Calculated properties

Compound	Symmetry	Method	Bulk modulus [GPa]	lab value
La-Au-Sn compound LaAuSn	Pnma, orthorhombic	r2SCAN	58	-
cesium indium telluride CsInTe₂	I4/mcm, tetragonal	r2SCAN	16	-
Th2Bi	P4/nmm	r2SCAN+rVV10	78	-
platinum oxide Pt₃O₄	Pm3̄n, cubic	r2SCAN	240	-
F2 O1 Ti1	P4mm, tetragonal	r2SCAN+rVV10	108	-
cesium aluminum oxide CsAlO₂	Fd3̄m, cubic	r2SCAN	102	-
A15 V₃Ga	-	PBE	170	-
Mg2Ti2NbN5	Pnma	r2SCAN	240	-
copper mercury gallium telluride CuHg₂GaTe₄	I4̄2m, tetragonal	r2SCAN+rVV10	49	-
scandium carbide Sc₂C	R3̄m, rhombohedral	r2SCAN	86	-
iron sulfide Fe₂S₃	Cmc2₁, orthorhombic	r2SCAN+rVV10	29	-
cubic HgF₂	-	r2SCAN	105	bulk modulus 94.4 GPa (powder, high-pressure X-ray diffraction)
LaGd4N5	R-3m	r2SCAN	152	-
YAH (YAlO₃)	-	PBE	171	YAlO3 (GdFeO3-type perovskite, Pnma): bulk modulus 192 GPa (isothermal, from high-pressure compression)
N3 O1 Ti4	Pm3̄m, cubic	PBE	265	-
NbCoC	Pnma	r2SCAN	314	-
B1 Be1 N1 O1	P3m1, trigonal	PBE	280	-
lanthanum osmium iridium boride LaOsIrB₂	C2/c, monoclinic	r2SCAN	197	-
cesium copper bromide CsCuBr₃	Pm3̄m, cubic	r2SCAN	35	-
calcium mercury oxide CaHgO₂	R3̄m, rhombohedral	r2SCAN	77	-
LiScTi2O6	Pmc21	r2SCAN	178	-
Li3BO3	P21/c	r2SCAN+rVV10	83	-
Gd-Zn compound GdZn₂	Imma, orthorhombic	r2SCAN+rVV10	70	-
Ge1 Ni1 O6 Te1	R3, rhombohedral	r2SCAN	164	-
C2 K2 Mg1 O6	R3̄m, rhombohedral	r2SCAN+rVV10	70	bulk modulus 57 GPa (single crystal, synchrotron single-crystal XRD in a diamond-anvil cell)
yttrium ruthenium germanide YRuGe	P6̄2m, hexagonal	r2SCAN	135	-
tantalum ruthenium boride TaRu₃B	Pm3̄m, cubic	r2SCAN	295	-
Hf-Mo-Re compound Hf₃MoRe₅	P3̄m1, trigonal	r2SCAN	262	-
Sr-Pt-Cd compound SrPtCd₂	Cmcm, orthorhombic	r2SCAN	55	-
scandium nickel beryllium silicide Sc₃Ni₃BeSi₂	P6̄2m, hexagonal	r2SCAN	132	-
Zr-Ir compound ZrIr	Pnma, orthorhombic	PBE	177	-
tungsten iron boride W₃FeB₄	Pmm2, orthorhombic	r2SCAN	322	-